Computed values

In experiments on Ag3Sn (Pmmn), the volume is 18.49 Å³/atom (diffraction). Within WC, Ag3Sn (Pm-3m) is found to have an average volume per atom of 18.5 Å^3/atom.
Within rev-vdW-DF2, SnZnO2 (Cm) is found to have an average volume per atom of 14.6 Å^3/atom.